Crystal & Symmetry & experiment & Theory & Cell volume per atom [Å³ per atom] \\
\hline
Ga1 Rh1 Zr4 & I422, tetragonal & - & DFT (r2SCAN) & 20 \\
B1 Co6 Ta2 & Fm$\bar{3}$m, cubic & - & DFT (r2SCAN) & 11 \\
Ag1 Pd2 V1 & P4/mmm, tetragonal & - & DFT (r2SCAN) & 15 \\
indium monobismuthide & P4/nmm, tetragonal & volume = 29.88 Å³/atom (diffraction) & OFR2 & 30 \\
iron monoboride & Cmcm, orthorhombic & FeB (Pnma): volume = 8.23 Å³/atom (300 K, diffraction) & DFT (PBEsol) & 8 \\
Al1 As3 Ga4 N2 & R3m, rhombohedral & - & PET-OMAD-S (machine-learned potential) & 18 \\
SrAg2Al2 & I4/mmm & - & MACE-MPA-0 (machine-learned potential) & 22 \\
Ba1 S4 Sn1 Sr1 & P2$_1$/m, monoclinic & - & MACE-MPA-0+D3(BJ) (machine-learned potential) & 28 \\
Ba1 In1 O6 Te1 & P312, trigonal & - & DFT (PBEsol) & 16 \\
Cu3 S1 Se3 Ta1 & R3m, rhombohedral & - & DFT (PBEsol) & 21 \\
Al2 Ga3 P3 Sb2 & Cm, monoclinic & - & DFT (r2SCAN) & 24 \\
Br4 H4 O1 S3 Zr4 & R3m, rhombohedral & - & SevenNet-l3i5+D3(BJ) (machine-learned potential) & 18 \\
Pt5 Ti1 & Cmmm, orthorhombic & - & r²SCAN+SOC & 15 \\
NbIr3 & Pm-3m & volume = 14.75 Å³/atom (diffraction) & DFT (PBEsol) & 15 \\
Co1 H6 Rb3 & Fm$\bar{3}$m, cubic & - & hybrid DFT (HSE06) & 16 \\
Ba1 Bi2 Mg1 & P4/nmm, tetragonal & - & DFT (r2SCAN) & 35 \\
Be3HgS4 & P-43m & - & DFT (r2SCAN) & 17 \\
Al4 Ba1 O7 & P6$_3$/m, hexagonal & - & HISS & 11 \\
Cu4 Ni4 Rh1 & I4/mmm, tetragonal & - & r²SCAN+rVV10 & 11 \\
Eu2 Ir1 Pt3 & R$\bar{3}$m, rhombohedral & - & MACE-MPA-0 (machine-learned potential) & 19 \\
Co3 Cr1 Sc2 & C2/m, monoclinic & - & SevenNet-l3i5 (machine-learned potential) & 14 \\
As1 Ga1 Si1 Te1 & P3m1, trigonal & - & r²SCAN+D3(BJ) & 26 \\
Al5 Co1 Cu4 & C2/m, monoclinic & - & DFT (r2SCAN) & 13 \\
Ti5Ge & Cmmm & - & DFT (PBEsol) & 16 \\